DFT results

compound & symmetry & system & method & remark & computed E_gap [eV] & experimental value \\
\hline
Ga3AlAs4 & P3m1, #156 & - & GLLB-SC & - & 1.29 & Ga0.75Al0.25As (alloy, F-43m): band gap = 1.81 eV (film, 300 K, direct, reflectivity) \\
Pt2Si & P-62m & +3.6% uniaxial strain along [0001], other dimensions held & PBEsol & - & 0.00 & - \\
Na2Hf3Cl8 & R3m, #160 & - & revTPSS & - & 0.38 & - \\
potassium hexabromoselenate (K2SeBr6) & Fm-3m, #225 & ε_[110] = +2%, uniaxial & HSE06@PBE & - & 2.19 & - \\
cubic perovskite strontium titanate & - & - & GW (G₀W₀@PBE) & - & 3.39 & band gap = 3.25 eV (perovskite, ellipsometry) \\
germanium monosulfide (GeS) & R3m, #160 & - & GW (G₀W₀@PBE) & doubtful: the step to a band edge, which was taken from another method's bands, may not hold here & 0.20 & GeS (orthorhombic): band gap = 1.6 eV (indirect) \\
BaMgBiCl & P4/nmm, #129 & under 1.5 GPa pressure & PBE & - & 0.00 & - \\
HfZrTi2O8 & Pmm2, #25 & ε_[001] = +2.4%, uniaxial & AM05 & - & 2.11 & - \\
CsNaLi2Cl6 & P4/mmm, #123 & under 4.5 GPa pressure & PBEsol & - & 0.00 & - \\
TiSiC2 & P3m1, #156 & uniaxial strain ∥ [0001]: -3%, transverse dimensions constant & GW (G₀W₀@PBE) & doubtful: the step to a band edge, which was taken from another method's bands, may not hold here & 1.76 & - \\
cubic SrNbO3 & - & - & revTPSS & - & 0.00 & - \\
Mg2Ti3O8 & P63mc, #186 & keeping the Mg2Zr3O8 lattice & PBE0 & - & 4.73 & - \\
SnGeO4 & P2/c, #13 & under biaxial strain of -3.6% in the (100) plane & GW (G₀W₀@PBE) & - & 3.86 & - \\
NaAgB2Se4 & I422, #97 & under 2 GPa pressure & HSE06@PBE & - & 1.67 & - \\
Be2TeS & P-4m2 & - & GW (G₀W₀@PBE) & - & 2.69 & - \\
Li3AgC2O6 & C2/m, #12 & under 12 GPa pressure & PBE & - & 2.40 & - \\